DFT results

DFT (r2SCAN) predicts that polar orthorhombic (Pca21) Hf0.5Zr0.5O2 with B on 6.25% of the cation sites and compensating vacancies on 1.56% of the O sites (zero stress, one Hf15Zr15B2O63 special quasirandom structure (SQS)) (remark: not checked against measurements) has a lattice constant a of 5.259 Å, a lattice constant b of 5.069 Å and a lattice constant c of 5.068 Å.
DFT-PBEsol predicts that Sc-substituted wurtzite GaN (37.5% cation-site substitution) (zero stress, one Ga30Sc18N48 special quasirandom structure (SQS)) has a lattice constant a of 3.314 Å and a lattice constant c of 5.191 Å.
DFT (r2SCAN) predicts that B-substituted wurtzite GaN (16.7% cation-site substitution) ((0001) film, biaxial strain ε = +2%, one quasi-random cation arrangement in a Ga40B8N48 cell) (remark: not checked against measurements) has a lattice constant a of 3.138 Å and a lattice constant c of 4.982 Å.
r²SCAN+rVV10 gives rock-salt MgO with 4 Be for Mg in 16 formula units (one quasi-random cell, (111) film at 0% biaxial strain, space group P1, pseudocubic axes a ≤ b ≤ c) (remark: not checked against measurements; for one orientation of the dopants) a lattice constant a of 4.143 Å, a lattice constant b of 4.151 Å, a lattice constant c of 4.178 Å, a volume per formula unit of 17.94 Å³ and a largest deviation of a cell angle from 90° of 1.5 degrees.
r²SCAN+rVV10 predicts that La-substituted wurtzite GaN (33.3% cation-site substitution) ((0001) film, biaxial strain ε = -3%, one quasi-random cation arrangement in a Ga32La16N48 cell) (remark: not checked against measurements) has a lattice constant a of 3.328 Å and a lattice constant c of 5.738 Å.
DFT (r2SCAN) predicts that wurtzite AlN alloyed with Mg and W at 25% and 8.33% of the cation sites, respectively (zero stress, one Al32Mg12W4N48 special quasirandom structure (SQS)) (remark: not checked against measurements) has a lattice constant a of 3.210 Å and a lattice constant c of 5.051 Å.
DFT (LDA) gives layered hexagonal (held flat) GaN with B on 4.17% of the cation sites (stress-free, one quasi-random Ga46B2N48 cell) (remark: not checked against measurements) a lattice constant a of 3.231 Å and a lattice constant c of 4.800 Å.
r²SCAN+rVV10 gives wurtzite Al0.67Sc0.33N with Ca on 8.33% of the cation sites and Si on 8.33% of the cation sites (stress-free, one quasi-random Al24Sc16Si4Ca4N48 cell) (remark: not checked against measurements) a lattice constant a of 3.305 Å and a lattice constant c of 5.039 Å.
DFT-PBEsol gives Si [Fd-3m, No. 227] (P = 8 GPa, hydrostatic and constant) a lattice constant a of 5.305 Å.
DFT-PBEsol predicts that wurtzite GaN alloyed with Zn and Zr at 16.7% and 16.7% of the cation sites, respectively (zero stress, one Ga32Zn8Zr8N48 special quasirandom structure (SQS)) (remark: not checked against measurements) has a lattice constant a of 3.268 Å and a lattice constant c of 5.217 Å.
DFT (LDA) gives a periodically repeated stack of (001)-oriented TiO2 and GeO2 layers on a common anatase lattice (cation planes per layer: 3 and 1 alternating, stress: 0, space group: P-4m2, axes: ideal anatase cell, a ≤ b) (remark: not checked against measurements) a lattice constant a of 3.700 Å, a lattice constant b of 3.700 Å, a lattice constant c of 9.582 Å and a volume per formula unit of 32.79 Å³.
DFT-PBEsol predicts that the polar Pca2₁ phase of Hf0.5Zr0.5O2 with 12.5 cat.% Gd and 12.5 cat.% Ta (zero stress, one Hf12Zr12Gd4Ta4O64 special quasirandom structure (SQS)) (remark: not checked against measurements) has a lattice constant a of 5.262 Å, a lattice constant b of 5.065 Å and a lattice constant c of 5.087 Å.
DFT-PBEsol predicts that (Zn, Si)-codoped AlN in the rocksalt structure (16.7% and 16.7% of cation sites, respectively) (zero stress, one Al32Zn8Si8N48 special quasirandom structure (SQS)) (remark: not checked against measurements) has a lattice constant a of 4.065 Å.
DFT-PBEsol predicts that orthorhombic PdSi has a lattice constant a of 5.5593 Å, a lattice constant b of 3.436 Å and a lattice constant c of 6.0857 Å. Measurements on PdSi (Pnma) find a = 5.617, b = 3.391, c = 6.153 Å (diffraction, on the paper's own axes).
DFT (r2SCAN) gives polar orthorhombic (Pca21) ZrO2 with Cd on 3.12% of the cation sites and compensating vacancies on 1.56% of the O sites (stress-free, one quasi-random Zr31CdO63 cell) (remark: not checked against measurements) a lattice constant a of 5.287 Å, a lattice constant b of 5.073 Å and a lattice constant c of 5.116 Å.
hybrid DFT (HSE06) gives cation-deficient wurtzite Al0.75Sc0.25N with 2.08% of cation sites vacant to compensate Si on 6.25% of cation sites (zero stress, one Al32Sc12Si3N48 special quasirandom structure (SQS)) (remark: not checked against measurements) a lattice constant a of 3.214 Å and a lattice constant c of 4.992 Å.
r²SCAN+rVV10 predicts that Mg-doped zinc-blende ZnO (66.7% of cations replaced) (zero stress, one Mg32Zn16O48 special quasirandom structure (SQS)) (remark: not checked against measurements) has a lattice constant a of 4.546 Å.
DFT-PBEsol gives the polar Pca2₁ phase of HfO2 with 3.12 cat.% Sc and 3.12 cat.% Nb (zero stress, one Hf30ScNbO64 special quasirandom structure (SQS)) (remark: not checked against measurements) a lattice constant a of 5.224 Å, a lattice constant b of 5.012 Å and a lattice constant c of 5.038 Å.
r²SCAN+rVV10 predicts that Sc-substituted wurtzite AlN (16.7% cation-site substitution) ((0001) film, biaxial strain ε = -2%, one quasi-random cation arrangement in an Al40Sc8N48 cell) (remark: not checked against measurements) has a lattice constant a of 3.116 Å and a lattice constant c of 5.080 Å.
r²SCAN+rVV10 predicts that wurtzite ZnO alloyed with Li and Al at 8.33% and 8.33% of the cation sites, respectively (zero stress, one Zn40Li4Al4O48 special quasirandom structure (SQS)) (remark: not checked against measurements) has a lattice constant a of 3.206 Å and a lattice constant c of 5.143 Å.
DFT (LDA) predicts that hexagonal wurtzite GaN containing scandium on 33.3% of cation sites, arranged as whole columns along [0001] (fully relaxed Ga32Sc16N48 supercell) has a lattice constant a of 3.269 Å and a lattice constant c of 5.145 Å.
DFT (LDA) predicts that Ga-substituted wurtzite Al0.75Sc0.25N (8.33% cation-site substitution) ((0001) film, biaxial strain ε = -1%, one quasi-random cation arrangement in an Al32Sc12Ga4N48 cell) (remark: not checked against measurements) has a lattice constant a of 3.172 Å and a lattice constant c of 5.027 Å.
DFT (r2SCAN) gives h-BN-like AlN with 33.3% Y substitution on the cation sublattice, layers constrained to be planar (zero stress, one Al32Y16N48 special quasirandom structure (SQS)) (remark: not checked against measurements) a lattice constant a of 3.525 Å and a lattice constant c of 4.569 Å.
DFT-PBEsol gives rutile TiO2 with 1 Mg_Ti and 1 V_O per 8-f.u. cell (lowest-energy configuration found, (110) film under +2% biaxial strain, space group P1, ideal rutile axes with a ≤ b) (remark: not checked against measurements; for one orientation of the dopants) a lattice constant a of 4.622 Å, a lattice constant b of 4.632 Å, a lattice constant c of 3.033 Å, a volume per formula unit of 32.47 Å³ and a largest deviation of a cell angle from 90° of 0.2 degrees.
DFT (r2SCAN) predicts that h-BN-like AlN with 8.33% Nd substitution on the cation sublattice, layers constrained to be planar (zero stress, one Al44Nd4N48 special quasirandom structure (SQS)) (remark: not checked against measurements) has a lattice constant a of 3.362 Å and a lattice constant c of 4.317 Å.
r²SCAN+rVV10 predicts that Ge-substituted Pca2₁ ZrO2, 6.25% of cation sites ((111) film, biaxial strain ε = +1%, one quasi-random cation arrangement in a Zr30Ge2O64 cell) (remark: not checked against measurements) has a lattice constant a of 5.328 Å, a lattice constant b of 5.051 Å and a lattice constant c of 5.075 Å.
DFT-PBEsol gives the anatase polymorph of TiO2 ((001) epilayer, biaxial strain +0.5%, SG I41/amd, parent anatase axes, a ≤ b) (remark: not checked against measurements) a lattice constant a of 3.789 Å, a lattice constant b of 3.789 Å, a lattice constant c of 9.481 Å and a volume per formula unit of 34.02 Å³.
DFT-PBEsol predicts that polar orthorhombic (Pca21) HfO2 with Sr on 3.12% of the cation sites and compensating vacancies on 1.56% of the O sites ((111) film, biaxial strain ε = 0%, one quasi-random cation arrangement in a Hf31SrO63 cell) (remark: not checked against measurements) has a lattice constant a of 5.240 Å, a lattice constant b of 5.024 Å and a lattice constant c of 5.065 Å.
DFT (r2SCAN) predicts that polar orthorhombic (Pca21) ZrO2 with Sc on 6.25% of the cation sites and compensating vacancies on 1.56% of the O sites ((001) film at -2% biaxial strain, one quasi-random Zr30Sc2O63 cell) (remark: not checked against measurements) has a lattice constant a of 5.171 Å, a lattice constant b of 4.969 Å and a lattice constant c of 5.174 Å.
DFT (LDA) gives wurtzite GaN alloyed with Sr and Sn at 4.17% and 4.17% of the cation sites, respectively (zero stress, one Ga44Sr2Sn2N48 special quasirandom structure (SQS)) (remark: not checked against measurements) a lattice constant a of 3.197 Å and a lattice constant c of 5.196 Å.
DFT (r2SCAN) gives wurtzite GaN alloyed with Mg and Nb at 8.33% and 4.17% of the cation sites, respectively (zero stress, one Ga42Mg4Nb2N48 special quasirandom structure (SQS)) (remark: not checked against measurements) a lattice constant a of 3.210 Å and a lattice constant c of 5.202 Å.
DFT (LDA) gives h-BN-like Al0.67Sc0.33N with 2.08% Lu substitution on the cation sublattice, layers constrained to be planar (zero stress, one Al31Sc16LuN48 special quasirandom structure (SQS)) (remark: not checked against measurements) a lattice constant a of 3.421 Å and a lattice constant c of 4.238 Å.